vdW-DF-C09 gives 1T-PtSe2 [P-3m1] a B_0 of 64 GPa.
EAM (force field) gives Fe2Ni5 [R-3m] a B_0 of 186 GPa.
PBE+D3(BJ) predicts that 1T-SnSe2 [P-3m1] has a B_0 of 34 GPa.
PET-OMAD-S+D3(BJ) (machine-learned potential) predicts that YAl4N5 [I4/m] has a B_0 of 230 GPa.
CHGNet 0.3.0 (machine-learned potential) gives VTa2NbO8 [Cmmm] a B_0 of 160 GPa.
When ZnTe (zincblende, F-43m) is measured, the bulk modulus is 52.8 GPa (low-temperature limit). MACE-MPA-0 (machine-learned potential) predicts that wurtzite zinc telluride [P63mc] has a B_0 of 47 GPa.
In experiments on PdTe2 (trigonal layered CdI2-type, P-3m1), the bulk modulus is 62.9 GPa (powder, 300 K, high-pressure XRD). MACE-MPA-0 (machine-learned potential) predicts that PdTe2 (palladium ditelluride) [Pa-3] has a B_0 of 57 GPa.
PET-OMat-S (machine-learned potential) predicts that YScN2 [P4/mmm] has a B_0 of 170 GPa.
LDA predicts that Sn2SSe [Pmc21] has a B_0 of 41 GPa.
MACE-MPA-0 (machine-learned potential) predicts that ScInAlN3 [P3m1] has a B_0 of 205 GPa.
PBEsol predicts that Sn2GeSiO8 [P2/m] has a B_0 of 225 GPa.
PET-MAD-S 1.6 (machine-learned potential) gives InGa2PSb2 [I-4m2] a B_0 of 52 GPa.